| Compound | Symmetry | Case | Method | Remark | Result |
|---|---|---|---|---|---|
| Cs2SnO3 | Cmcm | - | r2SCAN meta-GGA | - | shear modulus 19 GPa; Young's modulus 49 GPa |
| U2Fe4GeSi3 | Amm2 | - | r2SCAN meta-GGA | - | volume 16.0 Å³/atom |
| Al2Ga7O15Sc | R-3 | - | HSE06 hybrid DFT | - | theoretical least direct gap 5.34 eV; theoretical band gap with spin-orbit coupling 5.25 eV |
| Pr2Co2Si2Cl | P-4m2 | - | r2SCAN meta-GGA | - | mean surface energy of the equilibrium shape 0.86 J/m²; share of the equilibrium shape on its main form of face 47 %; flatness of the equilibrium shape 2.4; elongation of the equilibrium shape 1; sphericity of the equilibrium shape 0.82; formation energy of a 5 nm particle -0.888 eV per atom |
| AsPmRh | I41md | - | r2SCAN meta-GGA | 4f moments left out | net moment 0.00 μB/atom |
| AlLa2Ni | Pm-3m | - | r2SCAN meta-GGA | - | energy of formation -0.23 eV/atom |
| K2LuO4Y | P2/m | - | DFT-LDA | - | volume 14.8 Å³/atom |
| ThW2O8 (thorium tungstate) | I4/m | - | r2SCAN with spin-orbit coupling | - | band gap with spin-orbit coupling in r2SCAN 4.42 eV |
| (10-10)-oriented PtRa surface | P63/mmc | - | r2SCAN meta-GGA | - | work function 1.87 eV |
| BaEuO2 | P4/nmm | - | the Hubbard-I limit (on PBEsol, with multiplets scaled to measurement) | - | f ion's valence in the Hubbard-I limit 2 |
| (100)-oriented Hg2Pt surface | P4/mmm | different surface termination | DFT (PBE) | - | surface energy 0.51 J/m2 |
| (112)-oriented B2Be2CLu surface | I4/mmm | - | r2SCAN meta-GGA | - | work function 3.79 eV |